{"formula": "ScCu₂AlO₄", "sg": "P3̄m1", "xc": "HSE", "calculated minimum direct energy gap [eV]": 3.812}
{"formula": "ordered HfSe₁.₅S₀.₅", "case": "two-dimensional structure, +1.6% uniaxial strain along a shortest lattice vector, other dimensions held", "xc": "GGA-PBEsol", "calculated minimum direct energy gap [eV]": 0.641}
{"formula": "GeSi2O6", "sg": "C2", "case": "+3% uniaxial strain along [100], other dimensions held", "xc": "HSE06@PBE", "calculated minimum direct energy gap [eV]": 6.558}
{"formula": "K₂TaNbO₆", "sg": "R3m", "case": "at 4 GPa", "xc": "GGA-PBEsol", "calculated minimum direct energy gap [eV]": 1.940}
{"formula": "Cd3HgS3Se", "sg": "P3m1", "xc": "GGA-PBE", "remark": "doubtful: the gap is so narrow that the bands may be crossed or inverted", "calculated minimum direct energy gap [eV]": 0.128}
{"formula": "potassium iodide", "sg": "Fm3̄m", "case": "at 4 GPa", "xc": "GW (G₀W₀@PBE)", "calculated minimum direct energy gap [eV]": 6.388, "experimental value": "KI (rocksalt, Fm-3m) at ambient pressure: band gap = 6.2 eV"}
{"formula": "corundum-type indium oxide", "xc": "WC", "calculated minimum direct energy gap [eV]": 0.926, "experimental value": "In2O3 (Ia-3): band gap = 2.7 eV"}
{"formula": "TaVO₅", "sg": "I4mm", "xc": "GGA-PBEsol", "remark": "doubtful: the gap is so narrow that the bands may be crossed or inverted", "calculated minimum direct energy gap [eV]": 0.031}
{"formula": "magnesium metastannate", "sg": "R32", "case": "+2.4% uniaxial strain along [11-20], other dimensions held", "xc": "HSE06@PBE", "calculated minimum direct energy gap [eV]": 3.830}
{"formula": "ordered Ga₀.₅Al₀.₅N", "sg": "P3m1", "xc": "GGA-PBE", "calculated minimum direct energy gap [eV]": 2.696}
{"formula": "BaBiS₂F", "sg": "P4/nmm", "xc": "PBE0@PBE", "remark": "doubtful: the k-points may have missed a band edge, or a crossing of bands", "calculated minimum direct energy gap [eV]": 1.970}
{"formula": "La₂YAlO₆", "sg": "Pm", "xc": "HSE03", "calculated minimum direct energy gap [eV]": 4.586}
{"formula": "In₂GaAlO₆", "sg": "Cm", "case": "+4.5% shear strain between [100] and [010]", "xc": "GGA-PBEsol", "calculated minimum direct energy gap [eV]": 1.495}
{"formula": "ordered Si₁.₅Ge₁.₅N₄", "sg": "Pm", "case": "+1% biaxial strain in the (001) plane", "xc": "HSE06@PBE", "calculated minimum direct energy gap [eV]": 4.561}
{"formula": "Sr2H2ClBr", "sg": "P4mm", "case": "at 12 GPa", "xc": "GW (G₀W₀@LDA)", "calculated minimum direct energy gap [eV]": 4.956}
{"formula": "YLuO3", "sg": "P3m1", "xc": "PBE0@PBE", "calculated minimum direct energy gap [eV]": 6.613}
{"formula": "LiLaHfTiO₆", "sg": "F4̄3m", "case": "at 5 GPa", "xc": "GGA-PBEsol", "calculated minimum direct energy gap [eV]": 2.343}
{"formula": "GaAlAsSb", "sg": "P3m1", "case": "-0.8% uniaxial strain along [0001]", "xc": "GW (G₀W₀@PBE)", "calculated minimum direct energy gap [eV]": 0.772}
{"formula": "stannous fluoride", "sg": "Fm3̄m", "case": "on the lattice of PbF2", "xc": "TASK", "calculated minimum direct energy gap [eV]": 4.853}
{"formula": "TiGeO₄", "sg": "Cmmm", "case": "on the lattice of SnGeO4", "xc": "LDA (VWN)", "calculated minimum direct energy gap [eV]": 0.698}
{"formula": "BaCaTi₂O₆", "sg": "P4/mmm", "xc": "GGA-PBEsol", "calculated minimum direct energy gap [eV]": 2.089}
{"formula": "h-boron nitride", "case": "-0.8% uniaxial strain along [1-100]", "xc": "DFT-LDA", "calculated minimum direct energy gap [eV]": 3.423, "experimental value": "BN (hexagonal (h-BN), P63/mmc): smallest direct gap = 6.45 eV (film, doped, 300 K, photocurrent excitation spectroscopy)"}
{"formula": "B3N2P", "sg": "Imm2", "case": "+1.5% shear strain between [001] and [100]", "xc": "GW (G₀W₀@PBE)", "calculated minimum direct energy gap [eV]": 1.765}
{"formula": "LuNbO4", "sg": "P-4m2", "case": "on the lattice of ScNbO4", "xc": "GGA-PBEsol", "calculated minimum direct energy gap [eV]": 1.937}
{"formula": "cadmium metastannate", "sg": "R32", "case": "on the lattice of ZnSnO3", "xc": "r²SCAN", "calculated minimum direct energy gap [eV]": 1.738, "experimental value": "unstrained CdSnO3 (Pnma): optical gap = 3.0 eV (at an unstated temperature)"}
{"formula": "t-zirconia", "case": "+2% uniaxial strain along [110]", "xc": "DFT-LDA", "calculated minimum direct energy gap [eV]": 3.895, "experimental value": "ZrO2 (tetragonal, P42/nmc): smallest direct gap = 5.87 eV (film, nanostructure, 5 nm layers in Al2O3 nanolaminate, Al2O3 absorption subtracted, optical transmission and reflection)"}
{"formula": "AlB₃As₄", "sg": "P4̄3m", "case": "-4.5% biaxial strain in the (001) plane", "xc": "GGA-PBEsol", "calculated minimum direct energy gap [eV]": 0.391}
{"formula": "KGe₃P₃", "sg": "Pmc2₁", "case": "+2.4% biaxial strain in the (001) plane", "xc": "HSE03", "calculated minimum direct energy gap [eV]": 1.437}
{"formula": "cesium lead bromide", "sg": "I4/mcm", "xc": "GGA-PBEsol", "calculated minimum direct energy gap [eV]": 1.642}
{"formula": "AlSb", "sg": "F-43m", "case": "-2.4% biaxial strain in the (001) plane", "xc": "GGA-PBE", "calculated minimum direct energy gap [eV]": 1.361, "experimental value": "unstrained AlSb (zincblende, F-43m): smallest direct gap = 2.32 eV (77 K, optical)"}
{"formula": "SnGeSSe", "sg": "Pm", "case": "+1% biaxial strain in the (001) plane", "xc": "GGA-PBEsol", "calculated minimum direct energy gap [eV]": 0.978}
{"formula": "SiO2", "sg": "P6222", "case": "+1.2% biaxial strain in the (10-10) plane", "xc": "GGA-PBE", "calculated minimum direct energy gap [eV]": 5.593, "experimental value": "unstrained SiO2 (P42/mnm): optical gap = 8.75 eV (single crystal, 290 K, optical absorption threshold)"}